First-principles data

| Formula | Space group | Functional | Remark | Calculated band gap [eV] | lab value |
|---|---|---|---|---|---|
| nickelous oxide (NiO) | #166 | RS-DDH | doubtful: the step to a band edge, which was taken from another method's bands, may not hold here | 2.85 | band gap = 4.0 eV (powder, O K-edge x-ray emission and absorption) |